{"formula": "L12 PtNi3", "sg": "Pm-3m", "case": "spins ferromagnetic", "xc": "HSE06", "remark": "doubtful: it includes the strain energy of another functional's geometry", "formation energy from the elements [eV atom⁻¹]": -0.19}
{"formula": "SnPbCd6Se6Te2", "sg": "Pm", "xc": "MACE-MPA-0 (machine-learned potential)", "formation energy from the elements [eV atom⁻¹]": -0.44}
{"formula": "Ge2Hg2STe3", "sg": "P4/mmm", "xc": "r2SCAN", "volume [Å³ per atom]": 26.5}
{"formula": "C₃₄H₂₀F₄O₂", "sg": "P1̄, No. 2", "xc": "HSE06+D3(BJ)", "remark": "doubtful", "harmonic mean of the directional hole effective masses [mₑ]": 2.109}
{"formula": "RhCu₄Al₅", "sg": "C2/m, No. 12", "xc": "HSE06", "theoretical band gap [eV]": 0.00}
{"formula": "Cs₄K₂SbP", "sg": "P6̄m2, No. 187", "xc": "N12", "volume [Å³ per atom]": 46.4}
{"formula": "chalcopyrite copper gallium disulfide", "sg": "I4̄2d, No. 122", "case": "[110] axis strained uniaxially by -1%", "measured": "unstrained CuGaS2 (I-42d): volume = 18.72 Å³/atom (diffraction)", "xc": "CHGNet 0.3.0 (machine-learned potential)", "volume [Å³ per atom]": 19.1}
{"formula": "ZrNb2WC4", "sg": "C2/m", "xc": "r2SCAN+D3(BJ)+SOC", "volume [Å³ per atom]": 11.3}
{"formula": "Mg₂ZnSb₂", "sg": "Ibam, No. 72", "xc": "PBEsol", "volume [Å³ per atom]": 23.3}
{"formula": "WNb₄", "sg": "C2/m, No. 12", "xc": "MACE-MPA-0 (machine-learned potential)", "volume [Å³ per atom]": 17.8}
{"formula": "Ca2Ir3As4", "sg": "P4mm", "case": "-1.5% uniaxial strain along [001]", "xc": "TM", "volume [Å³ per atom]": 18.5}
{"formula": "Fe₂PtB₂", "sg": "P4/mbm, No. 127", "xc": "PBEsol", "magnetic moment per atom [Bohr magnetons per atom]": 0.76}
{"formula": "zinc-blende cadmium(II) selenide", "case": "[111] axis strained uniaxially by +0.75%", "measured": "unstrained CdSe (P63mc): hole mass = 0.6 m_e (density-of-states)", "xc": "PBEsol", "harmonic mean of the directional hole effective masses [mₑ]": 0.140, "strain energy Es [meV atom⁻¹]": 0.262, "uniaxial stress (+ tensile, − compressive) [GPa]": 0.454}
{"formula": "Ba₃In₂O₆", "sg": "I4/mmm, No. 139", "measured": "volume = 17.33 Å³/atom (diffraction)", "xc": "PET-OMAD-S (machine-learned potential)", "volume [Å³ per atom]": 17.2}
{"formula": "InGaSc₅Sb₇", "sg": "R3m, No. 160", "xc": "PBEsol", "volume [Å³ per atom]": 33.8}
{"formula": "Ti3TaC3", "sg": "Cmcm", "case": "+0.8% biaxial strain in the (010) plane", "xc": "PBEsol", "volume [Å³ per atom]": 11.5}